{"formula": "Ba₃SrHfO₆", "sg": "R-3c", "xc": "HSEsol", "average volume per atom [Å^3/atom]": 17.1}
{"formula": "Bi2TiO5", "sg": "Cmc21", "xc": "hybrid DFT (HSE06)", "magnetic moment [μ_B/atom]": 0.00}
{"formula": "ZrFeIr (001) surface", "sg": "Imma", "xc": "DFT (r2SCAN)", "surface formation energy [J/m2]": 2.41}
{"formula": "Ti₆GaC", "sg": "R-3", "case": "dilute limit of Sb doping", "xc": "DFT (r2SCAN)", "solution energy of Sb relative to its pure element [eV]": -2.12, "dissolution energy of antimony at saturation [eV]": -0.34, "volume change per Sb solute atom [Å3]": 5.5}
{"formula": "Mg₇Pd₂Ga₂ (221) surface", "sg": "C2/m", "xc": "DFT (r2SCAN)", "workfunction [eV]": 3.80}
{"formula": "Ag₂MgTe₂ (10-11) surface", "sg": "P-3m1", "xc": "r²SCAN+rVV10", "surface formation energy [J/m2]": 0.40}
{"formula": "ScHCl₂ (0001) surface", "sg": "P6₃/mmc", "xc": "HSE06, as a correction to r²SCAN+rVV10", "ionization energy I from DFT-HSE06 [eV]": 7.38, "E_vac − EC (HSE06) [eV]": 3.23}
{"formula": "nickel disilicide (NiSi₂)", "sg": "Fm-3m", "xc": "DFT-LDA", "theoretical density [g/cc]": 4.99, "formation energy with respect to competing phases [meV/atom]": -42, "N(EF) [per eV per atom]": 0.28, "experiment": "density 4.83 g/cm³"}
{"formula": "TlInS2-III", "sg": "P63/mmc", "xc": "hybrid DFT (HSE06)", "calculated band gap [eV]": 0.88, "experiment": "TlInS2 (layered, C2/c): band gap 2.28 eV (fundamental absorption edge)"}
{"formula": "Li₅MgPb₃ (0001) surface", "sg": "P3m1", "xc": "DFT (r2SCAN)", "non-dissociative NH₃ adsorption energy with the r2SCAN functional [eV]": -0.69}
{"formula": "antiperovskite Sc3AlC", "sg": "Pm-3m", "case": "(110) surface", "xc": "DFT (r2SCAN)", "surface formation energy [J/m2]": 1.86}
{"formula": "ZnInAsSe", "sg": "R3m", "xc": "r²SCAN+rVV10", "shear modulus of elasticity [GPa]": 28, "Young's modulus E [GPa]": 72}
{"formula": "Tl₃ErSe₃", "sg": "P2₁/m", "xc": "DFT (r2SCAN)", "theoretical density [g/cc]": 7.49, "formation energy with respect to competing phases [meV/atom]": -4}
{"formula": "YScO₂", "sg": "R-3m", "xc": "the RPA on formation and cohesion (on r²SCAN's orbitals)", "formation energy E_f at the RPA level [eV per atom]": -3.17, "RPA atomization energy per atom [eV per atom]": 6.45}
{"formula": "Pd₆SnSb (100) surface", "sg": "P4/mmm", "xc": "DFT (r2SCAN)", "surface formation energy [J/m2]": 1.21}
{"formula": "magnesium chromate (MgCrO₄)", "sg": "Cmcm", "case": "(011)-oriented surface, non-spin-polarized", "xc": "DFT (r2SCAN)", "surface formation energy [J/m2]": 0.55}